Calculated properties

When LiCd₂Zn₂AlS₆ (P1, #1) (gap: HSE06, wavelength: 589, thickness: 500) is calculated with r2SCAN with independent particles and HSE06's gap, at long wavelengths, the n(0) (IPA) is 2.20 and the zero-frequency birefringence at the independent-particle level is 0.025.

We ran DFT (r2SCAN) on Y₂Zr₇P₁₀ (C2/m, #12) and found that its calculated E_gap is 0.0 eV.

We ran DFT (r2SCAN) on Li4Zn5Ga2SiAs8 (P-42m) and found that its G-modulus is 45 GPa and its elastic modulus is 109 GPa.

We ran DFT (r2SCAN) on the (112) surface of tetragonal CsN₃ and found that its γ_surf is 0.1 J/m2.

When Be₂ReO(OH)N₂ (Pmn2₁, #31) is calculated with r2SCAN+rVV10, the total magnetic moment per atom is 0.0 μ_B/atom.

When the (022̄1) surface of Pt₇GaO₁₅F (R3, #146) is calculated with DFT (r2SCAN), the γ_surf is 1.6 J/m2.

We ran DFT (PBEsol) on Ta₂C (P6₃mc, #186) and found that its mean atomic volume is 14 A^3/atom. Measurements on Ta2C (P-3m1) find a volume of 13.77 Å³/atom (293 K, diffraction).

We ran hybrid DFT (HSE06) on KLiO (P6₃/mmc, #194) and found that its E_f is -1.3 eV atom⁻¹.

When Ba₇Bi₂Te₄ (P1, #1) is calculated with r2SCAN+rVV10, the mean atomic volume is 43 A^3/atom.

When Sn₇OsSi₁₆O₄₈ (P2, #3) is calculated with hybrid DFT (HSE06), the calculated E_gap is 2.2 eV.

We ran the study of adsorption in HSE06 (starting from r2SCAN's structures) on the (010) surface of Cu2Ga2GeSiS8 (C2) (slab: large) (remark: on one of two sides that nearly tie) and found that its CO adsorption energy (HSE06) is -0.76 eV.

When CsInTe2 (C2/c) is calculated with r2SCAN+rVV10, the bulk elastic modulus is 19 GPa.

When the (012) surface of ordered TiGe₀.₅Si₁.₅ (Pmmn, #59) is calculated with DFT (r2SCAN), the vacuum work function is 4.9 eV.

We ran DFT (r2SCAN) on NaCaP (P6̄2m, #189) and found that its bulk elastic modulus is 46 GPa.

When Cu3GaP2 (I-42d) is calculated with HSEsol, the calculated direct band gap is 0.50 eV, the bandgap calculated with spin–orbit coupling (SOC) is 0.07 eV, the density is 6.22 g/cm^3 and the energy above the convex hull of competing phases is 121 meV atom⁻¹.

We ran DFT (r2SCAN) on Si₃₃C₃₁ (P3m1, #156) and found that its total magnetic moment per atom is 0.0 μ_B/atom.

When LaTi3TaN5 (Pmmn) is calculated with DFT (r2SCAN), the E_f is -1.7 eV atom⁻¹.

When Ba₂CuScO₃Te (P4/nmm, #129) is calculated with HSE06+D3, the calculated direct band gap is 2.09 eV, the bandgap calculated with spin–orbit coupling (SOC) is 1.85 eV, the density is 6.39 g/cm^3 and the energy above the convex hull of competing phases is -21 meV atom⁻¹.

We ran r2SCAN+D4 on AgTe₅ (Cmcm, #63) and found that its density is 7.01 g/cm^3, its energy above the convex hull of competing phases is 28 meV atom⁻¹ and its DOS(E_F) is 0.53 per eV per atom.

When Ti₇V₈BO₂₈ (P1, #1) is calculated with r2SCAN+U (remark: the magnetic order is undecided), the maximum magnetic moment on an individual atom is 1.53 μB, the net magnetization is 0.16 T and the energy of the lowest non-ferromagnetic order relative to the ferromagnetic state is -7 meV per magnetic atom.

We ran r2SCAN+rVV10 on Cs₃CaSn₂Br₉ (Ima2, #46) and found that its density is 4.13 g/cm^3, its energy above the convex hull of competing phases is 4 meV atom⁻¹ and its cohesion energy is 3.31 eV atom⁻¹.

We ran DFT (r2SCAN) on Cs₂Mg₂(SO₄)₃ (P2₁3, #198) and found that its Wulff-shape surface energy Σγ_hkl A_hkl/ΣA_hkl is 0.53 J/m2, its equilibrium morphology flatness is 1, its equilibrium crystal shape (ECS) elongation is 1, its degree of sphericity of the equilibrium crystal habit is 0.94 and its E_f of a 5 nm nanoparticle is -2.055 eV atom⁻¹.

When the (110) surface of Fe₇CoN₂ (Fm3̄m, #225) is calculated with DFT (r2SCAN), the γ_surf is 2.1 J/m2.

When Bi₂O₃ (P1̄, #2) is calculated with r2SCAN+D4, the total magnetic moment per atom is 0.0 μ_B/atom.

When KRu₂Sb₂ (I4/mmm, #139) is calculated with r2SCAN+rVV10, the density is 6.90 g/cm^3, the energy above the convex hull of competing phases is 132 meV atom⁻¹, the cohesion energy is 4.16 eV atom⁻¹ and the DOS(E_F) is 0.48 per eV per atom.

When Mg₁₅Si (P6̄m2, #187) is calculated with DFT (r2SCAN), the E_f is 0.0 eV atom⁻¹.

When Zr3O (P63/mmc) is calculated with DFT (r2SCAN), the bulk elastic modulus is 128 GPa.

When Ti₂BC (P3̄m1, #164) (no spin) is calculated with DFT (r2SCAN), the mean atomic volume is 11 A^3/atom.

When GdLuGaAlO₆ (P1̄, #2) is calculated with hybrid DFT (HSE06), the electronic contribution to the dielectric constant is 3.92, the lowest optical phonon frequency at Γ is 89 1/cm and the highest phonon frequency at Γ with the non-analytical term correction is 716 1/cm.

We ran DFT (r2SCAN) on the (211) surface of Ni₂₄Ir₅ (I4̄3m, #217) and found that its γ_surf is 2.4 J/m2.

We ran DFT (r2SCAN) on Cr2ZrO8 (Pmn21) and found that its total magnetic moment per atom is 0.0 μ_B/atom.

When Na4Pd2P4H (P4/mnc) is calculated with r2SCAN+rVV10, the density is 4.06 g/cm^3, the cohesion energy is 3.15 eV atom⁻¹ and the DOS(E_F) is 0.516 per eV per atom.